- SmAg5Sb2 (P4/nmm): the Hubbard-I limit (on PBEsol, with multiplets scaled to measurement) f-ion oxidation state (Hubbard-I) 3, energy to transfer an electron from the valence band to the f shell (Hubbard-I) 1.1 eV
- lutetium oxide hydroxide (LuO(OH)) (Pmn21): r2SCAN+D4, Reuss's bound at 300 K Reuss bulk modulus KR at 300 K (r2SCAN) 117.4 GPa
- Cs2LiVS4 (Fddd): r²SCAN enthalpy of formation -1.40 eV/atom
- LiSr2AlO4 (Cmc21): GGA-PBE ρ 4.07 g/cm^3, energy relative to competing phases 63 meV atom⁻¹, cohesive energy 5.25 eV/atom